Simulation summary

We ran the RPA on formation and cohesion (on r²SCAN's orbitals) on hafnium diphosphide (HfP2) (Pnma) and found that its cohesive energy in the random-phase approximation is 5.31 eV atom⁻¹ and its E_f (RPA) is -0.97 eV atom⁻¹.
We ran the RPA on formation and cohesion (on r²SCAN's orbitals) on AlSr3O4F (I4/mcm) and found that its cohesive energy in the random-phase approximation is 5.43 eV atom⁻¹ and its E_f (RPA) is -3.39 eV atom⁻¹.
We ran the RPA on formation and cohesion (on r²SCAN's orbitals) on Pd5Mn3 (Cmmm) and found that its cohesive energy in the random-phase approximation is 3.68 eV atom⁻¹.
When Al2SeS2 (I4_1md) is calculated with the RPA on formation and cohesion (on r²SCAN's orbitals), the cohesive energy in the random-phase approximation is 4.10 eV atom⁻¹ and the E_f (RPA) is -1.25 eV atom⁻¹.
We ran the RPA on formation and cohesion (on r²SCAN's orbitals) on Al2PbO5 (Cmcm) and found that its cohesive energy in the random-phase approximation is 5.07 eV atom⁻¹ and its E_f (RPA) is -2.36 eV atom⁻¹.
We ran the RPA on formation and cohesion (on r²SCAN's orbitals) on sodium hydrogen cyanamide (NaCN2H) (Pbcm) and found that its cohesive energy in the random-phase approximation is 4.27 eV atom⁻¹ and its E_f (RPA) is -0.27 eV atom⁻¹.
When Y2Ir2Si (C2/c) is calculated with the RPA on formation and cohesion (on r²SCAN's orbitals), the cohesive energy in the random-phase approximation is 6.49 eV atom⁻¹ and the E_f (RPA) is -0.99 eV atom⁻¹.
We ran the RPA on formation and cohesion (on r²SCAN's orbitals) on C15 Ir2Y and found that its cohesive energy in the random-phase approximation is 7.06 eV atom⁻¹ and its E_f (RPA) is -0.803 eV atom⁻¹. Experimentally, it has a formation enthalpy of -178 kJ/mol, or -0.616 eV per atom (give or take 0.029, by direct-synthesis calorimetry).
We ran the RPA on formation and cohesion (on r²SCAN's orbitals) on MnCu4Se4 (I-42m) and found that its cohesive energy in the random-phase approximation is 3.10 eV atom⁻¹.
We ran the RPA on formation and cohesion (on r²SCAN's orbitals) on Ba2CaB6O12 (R-3) and found that its cohesive energy in the random-phase approximation is 6.20 eV atom⁻¹ and its E_f (RPA) is -2.96 eV atom⁻¹.
When Ca3GeN3 (R-3) is calculated with the RPA on formation and cohesion (on r²SCAN's orbitals), the cohesive energy in the random-phase approximation is 4.15 eV atom⁻¹ and the E_f (RPA) is -0.89 eV atom⁻¹.
We ran the RPA on formation and cohesion (on r²SCAN's orbitals) on Nb3SeS3 (P63/m) and found that its cohesive energy in the random-phase approximation is 5.65 eV atom⁻¹ and its E_f (RPA) is -1.16 eV atom⁻¹.
When ScAuS2 (R-3m) is calculated with the RPA on formation and cohesion (on r²SCAN's orbitals), the cohesive energy in the random-phase approximation is 4.51 eV atom⁻¹ and the E_f (RPA) is -1.338 eV atom⁻¹.
We ran the RPA on formation and cohesion (on r²SCAN's orbitals) on NH4HCO2 (Pc) and found that its cohesive energy in the random-phase approximation is 3.84 eV atom⁻¹ and its E_f (RPA) is -0.68 eV atom⁻¹. As measured, it has a formation enthalpy of -567.5 kJ/mol (quoted from a thermochemical compilation).
When LiSiB (F-43m) is calculated with the RPA on formation and cohesion (on r²SCAN's orbitals), the cohesive energy in the random-phase approximation is 4.01 eV atom⁻¹ and the E_f (RPA) is -0.18 eV atom⁻¹.
When NbCoAs (Pnma) is calculated with the RPA on formation and cohesion (on r²SCAN's orbitals), the cohesive energy in the random-phase approximation is 5.21 eV atom⁻¹.